{"formula": "MgZnSn2O6", "sg": "#146", "xc": "DFT (PBE)", "volume [Å³/atom]": 11.7}
{"formula": "Cd4SSe2Te", "sg": "Pm", "case": "+2% biaxial strain in the (001) plane", "xc": "Stillinger-Weber (force field)", "volume [Å³/atom]": 29.1}
{"formula": "AgInBi", "sg": "#44", "xc": "DFT (PBEsol)", "volume [Å³/atom]": 24.0}
{"formula": "Y5Pb3", "sg": "P63/mcm", "case": "+1% biaxial strain in the (10-10) plane", "xc": "r2SCAN meta-GGA", "volume [Å³/atom]": 29.8}
{"formula": "HfNbGe2Si2", "sg": "#5", "case": "+0.5% uniaxial strain along [010]", "xc": "PET-OMat-S (machine-learned potential)", "volume [Å³/atom]": 16.4}
{"formula": "InAlO3", "sg": "#160", "case": "-2% biaxial strain in the (11-20) plane", "xc": "MACE-MPA-0 (machine-learned potential)", "volume [Å³/atom]": 11.0}
{"formula": "2H-WSe2", "sg": "#194", "case": "+2% biaxial strain in the (0001) plane", "xc": "GFN1-xTB (tight binding)", "volume [Å³/atom]": 19.5, "measured": "unstrained WSe2 (P63/mmc): volume 20.15 Å³/atom (diffraction)"}
{"formula": "fluorite-type NiSi2", "case": "+1.5% biaxial strain in the (001) plane", "xc": "GFN1-xTB (tight binding)", "volume [Å³/atom]": 15.0, "measured": "unstrained NiSi2 (Fm-3m): volume 13.17 Å³/atom (diffraction)"}